DFT results

monoclinic STe₂Zr (P2₁/m, no. 11)
functional: rev-vdW-DF2
calculated bandgap: 0.00 eV

hexagonal AsGa₃P₂ (P6₃mc, no. 186), Hg substituting for Ga (HgGa) (next to 1 As and 3 P), 1 out of 24
functional: PBEsol+D3
remark: doubtful: it includes the strain energy of another functional's geometry
substitutional energy: 0.97 eV

TiRhCo2 (P4/mmm), Fe substituting for Rh, 1 in 8
functional: DFT (PBEsol)
DOS near E_F (about ±0.4 eV): 1.270 states/eV per atom
spin polarization near the Fermi level: -6.24 %
net spin magnetic moment per cell: 3.365 μ_B
largest atomic spin magnetic moment: 1.674 μ_B

Heusler HfPd2Al (Fm-3m), (110) surface, 6.7 Å film
functional: DFT (PBEsol)
work function Φ: 4.06 eV

Ag8Zn2Ga (C2/m), (110) surface, 7.8 Å film
functional: hybrid DFT (HSE06)
work function Φ: 4.09 eV

triclinic Hf₂S₄Se₂Zr (P1, no. 1), Ti substituting for Zr (TiZr), 1 out of 4
functional: DFT (LDA)
remark: doubtful: it includes the strain energy of another functional's geometry
substitutional energy: 0.74 eV

trigonal S₈TaVW₂ (P3m1, no. 156), neutral W-site vacancy (v_W) (site 1 of 2), periodic cell with 36 atoms
functional: rVV10
remark: doubtful
net spin magnetic moment per cell: 3.192 μ_B

orthorhombic GaIn₄N₅ (Imm2, no. 44), (100) surface, 3.4 Å thick film
functional: DFT (PBEsol)
calculated minimum direct band gap: 1.544 eV
experiment: Ga0.2In0.8N (alloy, P63mc): band gap 0.98 eV (film, 10 K, photoluminescence)

Ru3Pt (P63/mmc)
functional: PBEsol+DMFT
largest paramagnetic-state d-shell local moment at long times: 0.146 μ_B
instantaneous d-shell moment (maximum over sites): 1.590 μ_B

trigonal potassium indium double tungstate (P3̄m1, no. 164), neutral O self-interstitial (Oᵢ), periodic cell with 36 atoms
functional: hybrid DFT (HSE06)
displacement d_max of the most displaced host atom: 0.688 Å

orthorhombic AuBa₂Ge₃In₄ (C222, no. 21), Bi substituting for Ge (BiGe) (4-fold site), 1 out of 9
functional: optPBE-vdW
remark: doubtful: it includes the strain energy of another functional's geometry
substitutional energy: 0.03 eV

monoclinic S₄Se₄SnW₃ (Pm, no. 6), As substituting for S (AsS) (site 1 of 4), 1 out of 8
functional: r2SCAN+D3(BJ)
substitutional energy: 1.93 eV

cubic PPtRu (F4̄3m, no. 216), (110) surface, 15.7 Å thick film
functional: DFT (LDA)
work function Φ: 5.21 eV

tetragonal GeHf₂ (I4/mcm, no. 140), vanadium substituting for Ge, 1 out of 8
functional: hybrid DFT (HSE06)
substitutional energy: 3.72 eV

D024 Pt₃Ti, Mg substituting for Ti (MgTi) (site 2 of 2), 1 out of 12
functional: TM
remark: doubtful: it includes the strain energy of another functional's geometry
substitutional energy: 0.50 eV

orthorhombic Ga₂In₃N₅ (Imm2, no. 44), neutral In on the Ga site (InGa), 30 atoms per supercell, pure elements as reference
functional: r2SCAN+D4
defect formation energy: 1.16 eV